Calculations on CdAl4Sb4S (space group R3m) with r2SCAN meta-GGA yield a mean electron mass of 0.17 m_e. Calculations on Cu2SnBi (space group P3m1) with r2SCAN meta-GGA yield an energy of formation of 0.09 eV/atom. With MACE-MPA-0 (machine-learned potential), we obtain for Ba4RhAu (space group C2/m) a volume of 48.2 Å³/atom. With SG4, we obtain for Mg4NiPdGe2 (space group P-6m2) a density of states within about 0.2 eV of the Fermi level of 0.299 states/eV per atom. With DFT (PBEsol), we obtain for PtAg3Cu4 (space group Pmm2) (+1.5% equibiaxial strain in (010)) a density of states within about 0.2 eV of the Fermi level of 0.249 states/eV per atom, an energy relative to the unstrained cell of 2.567 meV/atom and a mean in-plane stress, positive in tension of 1.828 GPa. With SevenNet-0 (machine-learned potential), we obtain for Ba2GaSnP (space group P2_1/m) a bulk modulus of 29 GPa. Calculations on Te2Se (space group P6_3mc) (+3% strain along [0001], no Poisson relaxation) with DFT-LDA yield a calculated smallest direct gap of 0.611 eV. With r2SCAN+D3(BJ), we obtain for C2Cl6Br5SeTa (space group Cmc2_1) an energy of formation of -0.57 eV/atom. With DSH, we obtain for C2ZnN2Te2 (space group C2/m) (under an applied pressure of 0.5 GPa) a calculated band gap of 2.13 eV. With HSE06 hybrid DFT, we obtain for MgGeO3 (space group R3) (-3.6% equibiaxial strain in (0001)) a calculated smallest direct gap of 4.993 eV, an energy relative to the unstrained cell of 38.37 meV/atom and a mean in-plane stress, positive in tension of -18.47 GPa. Experiment gives unstrained MgGeO3 (Pbca) an optical gap of 5.68 eV (polycrystal, 295 K, diffuse reflectance). With HSE06 hybrid DFT, we obtain for Au3Ni4In2 (space group C2/m) a calculated band gap of 0.00 eV. Calculations on Sr2Ag2PSb (space group P-6m2) with HSE06 hybrid DFT yield a volume of 26.2 Å³/atom. With PET-OMat-S (machine-learned potential), we obtain for CdHgSSe (space group P3m1) a shear modulus (Hill average) of 14.95 GPa, a Young's modulus (Hill average) of 40.53 GPa, an elastic constant C11 of 67.12 GPa, an elastic constant C12 of 39.61 GPa, an elastic constant C13 of 32.14 GPa and an elastic constant C33 of 79.70 GPa. Calculations on CIN (space group Pmmn) with DFT-LDA yield a calculated smallest direct gap of 4.146 eV. With r2SCAN+D3(BJ), we obtain for O1-NiO2 (space group P-3m1) (ε_[1-100] = -0.8%, uniaxial) (remark: doubtful) a mean electron mass of 0.84 m_e. Calculations on Ba8Cu3Au3Zn2 (space group P1) with DFT (PBEsol) yield a density of states within about 0.4 eV of the Fermi level of 0.758 states/eV per atom and an energy relative to the Fmm2 order with 100% unlike pairs of 2.859 meV/atom. Calculations on LaAgSb (space group P6_3/mmc) (keeping the LaCuSb lattice) with DFT-LDA yield a density of states within about 0.4 eV of the Fermi level of 0.211 states/eV per atom. With HSEsol, we obtain for Gd2B3C2 (space group Cmmm) a net moment of 2.06 μB/atom. Calculations on Ta2NiAs (space group P2_1/m) ((100)-plane biaxial strain: +2%, cell clamped out of plane) with r2SCAN meta-GGA yield a mean distance to the nearest neighbour of 2.463 Å, a shortest distance from Ta to its first shell of neighbours of 2.584 Å and a longest distance from Ta to its first shell of neighbours of 3.168 Å. Calculations on YCu4Al2 (space group I4/mmm) ((001)-plane biaxial strain: -3.6%, cell clamped out of plane) with r2SCAN meta-GGA yield a density of states within about 0.2 eV of the Fermi level of 0.349 states/eV per atom, an energy relative to the unstrained cell of 42.38 meV/atom and a mean in-plane stress, positive in tension of -13.73 GPa. With rVV10, we obtain for C6H16Al2Cl4N2 (space group P-1) (at 1 GPa) a lowest optical phonon at the zone centre (negative if imaginary) of 55.94 cm⁻¹. With HSE06 hybrid DFT, we obtain for Sr4TeSe3 (space group I4/mmm) a density of 4.558 g/cm³, a mean distance to the nearest neighbour of 3.159 Å, a lattice constant a of 6.392 Å and a lattice constant c of 25.50 Å. With DFT-LDA, we obtain for Lu3NbO7 (space group Pnma) (remark: doubtful: it includes the strain energy of another functional's geometry) an energy of formation of -3.69 eV/atom. With DFT-LDA, we obtain for In2Al2P3Sb (space group R3m) (-3% equibiaxial strain in (11-20)) a density of states within about 0.2 eV of the Fermi level of 0.072 states/eV per atom.